{"formula": "tetragonal ordered AuBr0.5I0.5", "sg": "P-42_1m", "case": "at 2 gigapascals", "xc": "DFT-LDA", "volume per atom [Å3/atom]": 25.7}
{"formula": "NaIn3P2Te2", "sg": "P-4m2", "case": "-2% biaxial strain in the (001) plane", "xc": "CHGNet 0.3.0+D3(BJ) (machine-learned potential)", "volume per atom [Å3/atom]": 30.8}
{"formula": "orthorhombic RuPt3", "sg": "Cmmm", "xc": "vdW-DF2", "volume per atom [Å3/atom]": 16.8}
{"formula": "rhombohedral YbOCl", "sg": "R-3m", "case": "at 2 gigapascals", "xc": "rVV10", "volume per atom [Å3/atom]": 18.0}
{"formula": "trigonal GaIn2Sb3", "sg": "P3m1", "xc": "PET-OMAD-S (machine-learned potential)", "volume per atom [Å3/atom]": 32.6}
{"formula": "monoclinic Cu2HgGeS2Te2", "sg": "C2", "case": "biaxially strained by -1% in the (010) plane", "xc": "HSE06 hybrid DFT", "volume per atom [Å3/atom]": 24.0}
{"formula": "wurtzite InN", "sg": "P63mc", "xc": "GGA-PBEsol", "volume per atom [Å3/atom]": 15.4, "expt.": "volume 15.39 Å³/atom (diffraction)"}
{"formula": "trigonal ZrPd2P2", "sg": "P-3m1", "xc": "r2SCAN+rVV10", "volume per atom [Å3/atom]": 16.4}
{"formula": "monoclinic GaIBr", "sg": "C2/m", "xc": "PET-OMat-S+D3(BJ) (machine-learned potential)", "volume per atom [Å3/atom]": 37.4}
{"formula": "cubic V3Se", "sg": "Pm-3n", "xc": "PET-OMat-S (machine-learned potential)", "volume per atom [Å3/atom]": 13.2}
{"formula": "orthorhombic GaO", "sg": "Immm", "xc": "r2SCAN meta-GGA", "volume per atom [Å3/atom]": 13.5}
{"formula": "cubic ZnRh2Ga", "sg": "Fm-3m", "xc": "MACE-MPA-0 (machine-learned potential)", "volume per atom [Å3/atom]": 13.8}
{"formula": "triclinic Ge4S5O3", "sg": "P1", "xc": "HSE06 hybrid DFT", "volume per atom [Å3/atom]": 21.4}
{"formula": "hexagonal NaBrF2", "sg": "P6_3/mmc", "case": "at 8 gigapascals", "xc": "GGA-PBEsol", "volume per atom [Å3/atom]": 15.1}
{"formula": "rhombohedral Hf2Cr3Mn", "sg": "R-3m", "case": "+1.2% [11-20] uniaxial strain", "xc": "r2SCAN+rVV10", "volume per atom [Å3/atom]": 14.3}
{"formula": "rhombohedral Sc2SiTe", "sg": "R-3m", "xc": "r2SCAN meta-GGA", "volume per atom [Å3/atom]": 23.2}
{"formula": "tetragonal Ni3Cu", "sg": "P4/mmm", "xc": "SevenNet-l3i5 (machine-learned potential)", "volume per atom [Å3/atom]": 11.0}
{"formula": "LaAg4Zn", "sg": "Cmmm", "xc": "DFT-LDA", "volume per atom [Å3/atom]": 19.2}
{"formula": "tetragonal Zr2CoAl8", "sg": "P4/mmm", "xc": "GGA-PBEsol", "volume per atom [Å3/atom]": 16.2}
{"formula": "monoclinic CaMo2O5", "sg": "P2_1/m", "xc": "HSE03", "remark": "doubtful: the cell isn't fully relaxed", "volume per atom [Å3/atom]": 13.0}
{"formula": "trigonal Fe2Co3Ge", "sg": "P-3m1", "xc": "HSE06 hybrid DFT", "volume per atom [Å3/atom]": 11.8}
{"formula": "cubic BaSrZnSeO6", "sg": "F-43m", "xc": "PBEsol+D3(BJ)", "volume per atom [Å3/atom]": 11.8}
{"formula": "Ir5Ni", "sg": "P4/mmm", "case": "-1% biaxial strain in the (110) plane", "xc": "SevenNet-0 (machine-learned potential)", "volume per atom [Å3/atom]": 13.9}
{"formula": "cubic Y2CuAu", "sg": "Fm-3m", "xc": "DFT-LDA", "volume per atom [Å3/atom]": 20.7}
{"formula": "tetragonal TiNbMoZn", "sg": "P4mm", "case": "-1% [001] uniaxial strain", "xc": "r2SCAN+rVV10", "volume per atom [Å3/atom]": 15.8}
{"formula": "monoclinic GaBiS3", "sg": "P2_1/m", "xc": "vdW-DF3-opt1", "remark": "doubtful: it relaxed to a cell whose proportions differ from the given one's by over 8%", "volume per atom [Å3/atom]": 23.4}
{"formula": "tetragonal Y2HfN3", "sg": "I4/mmm", "xc": "revTPSS", "volume per atom [Å3/atom]": 13.4}
{"formula": "tetragonal Co2Ni3Ag", "sg": "P4/mmm", "case": "biaxially strained by +1.5% in the (001) plane", "xc": "HSE06 hybrid DFT", "remark": "doubtful: the cell isn't fully relaxed", "volume per atom [Å3/atom]": 12.9}
{"formula": "cubic TiRhCuAl", "sg": "F-43m", "xc": "BEEF-vdW", "volume per atom [Å3/atom]": 14.3}
{"formula": "monoclinic ordered Ta0.25Nb0.75B", "sg": "Cm", "xc": "r2SCAN meta-GGA", "volume per atom [Å3/atom]": 11.4}
{"formula": "Co2Zn2Ge", "sg": "P-3m1", "xc": "HSE06 hybrid DFT", "volume per atom [Å3/atom]": 13.3}
{"formula": "Nb2AuC", "sg": "R-3m", "xc": "MACE-MPA-0 (machine-learned potential)", "volume per atom [Å3/atom]": 15.2}